First-principles data

Task: estimate the SevenNet-l3i5 (machine-learned potential) result for tetragonal Ir₆CrSc in P4/mmm.
Answer: lowest zone-center optical phonon frequency (negative if imaginary) 84.71 cm^-1

Q: What does r2SCAN meta-GGA give for rhombohedral Ga₂Cr₅C₃ in R3̄m?
A: The volume per atom is 10 Å³ per atom.

Task: estimate the SOGGA result for rhombohedral PtMnTe in R3m.
Answer: average DOS within approximately ±0.4 eV of the Fermi level 0.310 states/eV per atom and maximum local spin moment 4.093 μ_B

Task: estimate the r²SCAN+rVV10 result for tetragonal AlRu₆Ni in P4/mmm.
Answer: average DOS within approximately ±0.2 eV of the Fermi level 1.186 states/eV per atom

Task: estimate the HSE06 hybrid DFT result for tetragonal Ag₂Pd₅Sb in I4/mmm.
Answer: average DOS within approximately ±0.2 eV of the Fermi level 0.312 states/eV per atom

Q: What does AM05 give for wurtzite ZnS (biaxial ε_∥ = +3%, (112̄0) plane)?
A: The hole effective mass (harmonic mean over directions) is 0.435 m_0, the strain energy E_s is 14.34 meV per atom and the average in-plane stress (tensile positive) is 4.037 GPa.
In experiments on unstrained ZnS (P63mc), the hole mass is 0.49 m_e (in the basal plane, top).

Q: What does PBEsol+DMFT give for rhombohedral Co₃AlSc₂ in R3̄m?
A: The max. long-lived d moment (PM state) is 0.257 μ_B, the max. instantaneous d moment is 1.432 μ_B and the mass enhancement m*/m is 1.377.

Task: estimate the SevenNet-l3i5 (machine-learned potential) result for monoclinic SnZnPb₂Te₄ in P2/m.
Answer: volume per atom 32 Å³ per atom

Task: estimate the rVV10 result for C6H5FN2 in P-1 (remark: doubtful).
Answer: electron effective mass m* 5.23 m_0

Q: What does r2SCAN meta-GGA give for SrBa2PbTe4 in P2/m?
A: The isotropic aggregate V_S is 1.875 km s⁻¹ and the elastic Debye temperature θ_D is 181.3 K.

Task: estimate the TPSS result for LaLuAl2O6 in P4/mmm.
Answer: hole effective mass (harmonic mean over directions) 0.841 m_0

Task: estimate the PET-MAD-S 1.6 (machine-learned potential) result for monoclinic Mg₂BaSi₂O₇ in C2/c (biaxial ε_∥ = +1.5%, (001) plane) (remark: without LO-TO splitting).
Answer: highest Γ-point phonon frequency 1020 cm^-1

Q: What does HSE06 hybrid DFT give for rhombohedral Ga₂Ru₃Nb₃ in R3m?
A: The formation energy per atom is -0.5 eV per atom.

Q: What does HSE06 hybrid DFT give for WO3 in Pm-3m (at 5 GPa)?
A: The length of lattice vector a is 3.767 Å, the density ρ is 7.200 g cm⁻³, the average distance from each atom to its closest neighbor is 1.884 Å, the smallest first-neighbour distance of tungsten is 1.884 Å, the largest W–ligand distance in the first coordination shell is 1.884 Å and the relative volume variation is -1.781 %.
In the lab, WO3 (P21/c) at ambient pressure shows a density of 7.16 g/cm³ (specific gravity). In the lab, WO3 (Pm-3m) at ambient pressure shows a = 3.772 Å (powder).

Q: What does rev-vdW-DF2 give for rhombohedral LiH₃N₃C₃Se₃Cl in R3m (at p = 4 GPa)?
A: The volume per atom is 15 Å³ per atom.

Task: estimate the HSE06 hybrid DFT result for tetragonal Co₄PbSrC₄ in I422.
Answer: formation energy per atom 0.7 eV per atom

Task: estimate the SevenNet-0 (machine-learned potential) result for TlH3Cu2S2O10 in C2/m.
Answer: formation energy per atom -1.1 eV per atom

Q: What does MACE-MPA-0 (machine-learned potential) give for tetragonal Al₅FeCu₄ in P4/mmm?
A: The lowest zone-center optical phonon frequency (negative if imaginary) is 66.83 cm^-1.

Task: estimate the PET-OMat-S (machine-learned potential) result for hexagonal Ni₂YSb in P6₃/mmc.
Answer: c44 55.73 GPa, ν_VRH 0.308, isotropic aggregate V_P 4.733 km s⁻¹, isotropic aggregate V_S 2.490 km s⁻¹ and elastic Debye temperature θ_D 318.4 K

Q: What does GGA-PBEsol give for LuF3 in Pm-3m (+2.4% uniaxial strain along [001], other dimensions held) (remark: without LO-TO splitting)?
A: The highest Γ-point phonon frequency is 430 cm^-1.
In experiments on unstrained LuF3 (Pnma), the highest zone-centre phonon is 528 cm⁻¹ (295 K, polarized Raman).

Q: What does HSE06 hybrid DFT give for orthorhombic ordered Mg₀.₂Hg₀.₈S₀.₄Se₀.₆ in Imm2?
A: The calculated energy band gap is 0.6 eV.

Q: What does SevenNet-l3i5 (machine-learned potential) give for orthorhombic Al₅Hf₃ in Pmmm?
A: The isotropic shear modulus μ (Hill approximation) is 34.37 GPa, the E_Hill is 93.32 GPa, the ν_VRH is 0.357, the isotropic aggregate V_P is 4.495 km s⁻¹, the isotropic aggregate V_S is 2.117 km s⁻¹ and the elastic Debye temperature θ_D is 270.0 K.

Task: estimate the MACE-MPA-0 (machine-learned potential) result for tetragonal Mg₂SnCa₂Se₅ in I4mm.
Answer: c44 16.01 GPa, ν_VRH 0.285, isotropic aggregate V_P 4.373 km s⁻¹, isotropic aggregate V_S 2.399 km s⁻¹ and elastic Debye temperature θ_D 272.8 K

Task: estimate the r2SCAN meta-GGA result for tetragonal Sc₂LaMg₃ in P4/mmm.
Answer: length of lattice vector a 3.563 Å, c-axis length 12.20 Å, density ρ 3.234 g cm⁻³ and average distance from each atom to its closest neighbor 3.176 Å